In experiments on CsAsF4 (P21), the volume is 21.10 Å³/atom (diffraction). We ran DFT-PBEsol on CsAsF<sub>4</sub> (cesium tetrafluoroarsenate(III)) [C2, no. 5] and found that its volume is 21 Å³/atom. We ran PET-OMAD-S (machine-learned potential) on CdHgO2 [P4/mmm] and found that its highest zone-centre vibration of the computed cell is 351.1 cm⁻¹ and its energy of mixing from CdO and HgO in the Fm-3m structure is 6.687 meV/atom. We ran DFT-r2SCAN on Cd<sub>3</sub>ZnSeTe<sub>3</sub> [Cm, no. 8] and found that its transverse speed of sound in a polycrystal is 1.708 km/s and its elastic Debye temperature is 180.0 K. In the lab, Sc2Ge2O7 (C2/m) shows a refractive index of 1.847. We ran G0W0+BSE on thortveitite-type Sc2Ge2O7 [C2/m] and found that its binding energy of the lowest direct exciton is 0.896 eV, its energy of the lowest bright exciton is 6.497 eV and its refractive index at 589 nm with excitons is 1.905. When BaN6 (P21/m) is measured, the bulk modulus is 42 GPa. We ran DFT-PBEsol on BaN6 [Fddd] and found that its bulk modulus is 33 GPa. When CaCu<sub>2</sub>SiTe<sub>4</sub> [I-42m, no. 121] is calculated with DFT (LDA), the elastic constant C44 is -24.53 GPa. We ran DFT (LDA) on Pt<sub>5</sub>Se<sub>6</sub>Te<sub>4</sub> [P3m1, no. 156] (+0.75% [11-20] uniaxial strain) and found that its density of states within about 0.4 eV of the Fermi level is 0.347 states/eV per atom. We ran DFT-PBEsol on VRhSb [F-43m, no. 216] (under an applied pressure of 7.5 GPa) and found that its volume is 17 Å³/atom. We ran GFN1-xTB (tight binding) on SiGe [Imm2, no. 44] and found that its highest zone-centre vibration of the computed cell is 405.2 cm⁻¹. When SrMoF6 [P312] is calculated with DFT-HSE06 (remark: without LO-TO splitting), the highest zone-center phonon frequency is 622 cm-1. We ran DFT-r2SCAN on BaSrCa<sub>3</sub>O<sub>5</sub> [Cm, no. 8] and found that its static dielectric constant is 25. We ran DFT-PBEsol on Sc<sub>2</sub>NbVO<sub>7</sub> [Cm, no. 8] and found that its transverse speed of sound in a polycrystal is 3.359 km/s and its elastic Debye temperature is 474.9 K. When BaCa<sub>2</sub>Bi<sub>2</sub> [P-3m1, no. 164] is calculated with DFT-PBEsol, the computed smallest direct gap is 1.206 eV. We ran DFT-PBEsol on Ta<sub>4</sub>Mo<sub>3</sub> [P6/mmm, no. 191] and found that its volume is 17 Å³/atom. When IrCu<sub>2</sub> [C2/m, no. 12] is calculated with PET-OMat-S (machine-learned potential), the formation energy is 0.2 eV/atom. We ran HISS on TiMo<sub>2</sub> [Cmmm, no. 65] and found that its density of states within about 0.2 eV of the Fermi level is 0.959 states/eV per atom.